Simulation summary

CHGNet 0.3.0 (machine-learned potential) gives Sr$_{2}$ZrPt$_{3}$Sb$_{4}$ (P$\bar{4}$m2, #115) (-1.2% (001) biaxial strain) (remark: doubtful: it relaxed to a cell whose proportions differ from the given one's by over 8%) an average volume per atom of 24.2 Å3/atom.

MEAM (force field) gives Mn$_{3}$Fe$_{2}$Ni$_{2}$ (Imm2, #44) (under 20 GPa) an average volume per atom of 10.7 Å3/atom.

PET-MAD-S 1.6 (machine-learned potential) predicts that W$_{3}$TaB$_{4}$ (Amm2, #38) (+3% (100) biaxial strain) has an average volume per atom of 10.9 Å3/atom.

PET-OMat-S (machine-learned potential) predicts that ScPt3Ge (P4mm) has an average volume per atom of 18.7 Å3/atom.

r2SCAN predicts that Pd$_{10}$InHgSe$_{2}$ (I4/mmm, #139) (+2% (001) biaxial strain) has an average volume per atom of 16.8 Å3/atom.

HSE06 predicts that Ga$_{2}$AlN$_{3}$ (P3m1, #156) (-1% (0001) biaxial strain) has an average volume per atom of 10.9 Å3/atom.

PBEsol gives Ti$_{3}$Co$_{2}$PtSi$_{3}$ (Cm, #8) (uniaxially strained by +2% along [001]) an average volume per atom of 14.6 Å3/atom.

HSE06 predicts that δ-HfN (uniaxially strained by -1.2% along [111]) has an average volume per atom of 11.5 Å3/atom. In experiments on unstrained HfN (Fm-3m), the volume is 11.53 Å³/atom (diffraction).